DFT results

Measurements on LiMnVF6 (P42nm) find a = 4.735, c = 9.41 Å (293 K, diffraction). Measurements on LiMnVF6 (trigonal, LiMnGaF6 type, P321) find a density of 3.705 g/cm³ (X-ray density). Calculations on LiMnVF6 in P42nm with r2SCAN yield a lattice parameter along the a axis of 4.694 angstrom, a length of lattice vector c of 9.365 angstrom, a ρ of 3.651 g/cm^3 and a mean distance to the closest neighbouring atom of 1.970 angstrom.
Calculations on Mg2SSe in P4/mmm, no. 123 with PBEsol yield a lattice parameter along the a axis of 3.762 angstrom, a length of lattice vector c of 5.315 angstrom, a ρ of 3.524 g/cm^3, a mean distance to the closest neighbouring atom of 2.658 angstrom, a distance from selenium to the closest atom in its first coordination shell of 2.658 angstrom and a first-shell Se bond distance (max.) of 2.660 angstrom.
When In4Ni2Dy5 (Pbam) is measured, a = 7.877, b = 17.842 Å (X-ray diffraction, on the paper's own axes). With PBE, we obtain for In4Ni2Dy5 in Pbam, no. 55 a lattice parameter along the a axis of 7.990 angstrom, a b-axis lattice constant of 17.88 angstrom and a length of lattice vector c of 3.609 angstrom.
With PBEsol, we obtain for Zr2CN in P4/mmm, no. 123 (external pressure of 8 GPa) a lattice parameter along the a axis of 3.231 angstrom, a length of lattice vector c of 4.566 angstrom, a ρ of 7.263 g/cm^3, a mean distance to the closest neighbouring atom of 2.283 angstrom and a mean distance d_avg of the 6 nearest atoms from the Zr site of 2.284 angstrom.
With PBE, we obtain for Co11Dy3C4 in P6/mmm, no. 191 a lattice parameter along the a axis of 5.013 angstrom and a length of lattice vector c of 9.506 angstrom.
With PBEsol, we obtain for VMoNb2O8 in Pm, no. 6 (under uniaxial strain of -2% in the [100] direction) a lattice parameter along the a axis of 4.700 angstrom, a b-axis lattice constant of 2.879 angstrom, a length of lattice vector c of 9.718 angstrom, a ρ of 5.818 g/cm^3, a mean distance to the closest neighbouring atom of 1.962 angstrom and a distance from niobium to the closest atom in its first coordination shell of 1.937 angstrom.
With PBEsol, we obtain for SnTiPb2O6 in I4mm, no. 107 a lattice parameter along the a axis of 5.657 angstrom, a length of lattice vector c of 8.085 angstrom, a ρ of 8.690 g/cm^3 and a mean distance to the closest neighbouring atom of 2.076 angstrom.
Calculations on ZrHf2SiO8 in I-4m2, no. 119 (ε_biax = +1.5% in the (001) plane) with PBEsol yield a lattice parameter along the a axis of 6.824 angstrom, a length of lattice vector c of 6.322 angstrom, a ρ of 6.817 g/cm^3, a mean distance to the closest neighbouring atom of 1.851 angstrom, a distance from oxygen to the closest atom in its first coordination shell of 1.660 angstrom and a perpendicular strain ε_⊥ along the (001) normal of -0.947 %.
With PBE, we obtain for Ti3Hf2N5 in I4/mmm, no. 139 (under uniaxial strain of +1.2% in the [001] direction) a lattice parameter along the a axis of 3.101 angstrom, a length of lattice vector c of 22.14 angstrom, a ρ of 8.902 g/cm^3, a mean distance to the closest neighbouring atom of 2.131 angstrom, a distance from nitrogen to the closest atom in its first coordination shell of 2.062 angstrom and a first-shell N bond distance (max.) of 2.379 angstrom.
With PBEsol, we obtain for HfNb4C2N3 in R3m (+0.8% biaxial strain in the (0001) plane) a lattice parameter along the a axis of 3.158 angstrom, a length of lattice vector c of 38.23 angstrom, a ρ of 9.297 g/cm^3, a mean distance to the closest neighbouring atom of 2.206 angstrom, a distance from nitrogen to the closest atom in its first coordination shell of 2.181 angstrom and a first-shell N bond distance (max.) of 2.268 angstrom.
Calculations on AlGaP2 in P3m1, no. 156 (under uniaxial strain of +1% in the [1-100] direction) with PBEsol yield a lattice parameter along the a axis of 3.878 angstrom, a length of lattice vector c of 6.329 angstrom, a ρ of 3.218 g/cm^3, a mean distance to the closest neighbouring atom of 2.365 angstrom, a distance from gallium to the closest atom in its first coordination shell of 2.366 angstrom and a first-shell Ga bond distance (max.) of 2.373 angstrom.
With PBEsol, we obtain for ZrTaC2 in P4/mmm a lattice parameter along the a axis of 3.216 angstrom, a length of lattice vector c of 4.534 angstrom, a ρ of 10.49 g/cm^3 and a mean distance to the closest neighbouring atom of 2.267 angstrom.
With PBE, we obtain for TaNb2N3 in C2/m (at 7.5 GPa) a lattice parameter along the a axis of 5.410 angstrom, a b-axis lattice constant of 9.243 angstrom, a length of lattice vector c of 5.365 angstrom, a ρ of 10.70 g/cm^3, a mean distance to the closest neighbouring atom of 2.168 angstrom and a distance from nitrogen to the closest atom in its first coordination shell of 2.148 angstrom.
When SiO2 (C2221) is measured, a = 5.034, b = 8.755, c = 8.212 Å (diffraction, on the paper's own axes). When unstrained SiO2 (α-tridymite, C2221) is measured, the density is 2.26 g/cm³ (natural mineral). With PBEsol, we obtain for orthorhombic tridymite (SiO2) in C222_1, no. 20 (ε_biax = -2% in the (001) plane) a lattice parameter along the a axis of 4.901 angstrom, a b-axis lattice constant of 8.698 angstrom, a length of lattice vector c of 8.323 angstrom, a ρ of 2.250 g/cm^3, a mean distance to the closest neighbouring atom of 1.615 angstrom and a distance from oxygen to the closest atom in its first coordination shell of 1.610 angstrom.
With PBE+U, we obtain for CoFe2Li3O6 in C2/m, no. 12 a lattice parameter along the a axis of 5.065 angstrom, a b-axis lattice constant of 8.788 angstrom, a length of lattice vector c of 5.121 angstrom and an angle between the a and c axes of the conventional cell of 108.9 deg.
Calculations on GaInPSb in Pmm2, no. 25 (ε_biax = -1.6% in the (001) plane) with PBE yield a lattice parameter along the a axis of 4.186 angstrom, a b-axis lattice constant of 4.244 angstrom, a length of lattice vector c of 6.215 angstrom, a ρ of 5.073 g/cm^3, a mean distance to the closest neighbouring atom of 2.541 angstrom and a distance from indium to the closest atom in its first coordination shell of 2.593 angstrom.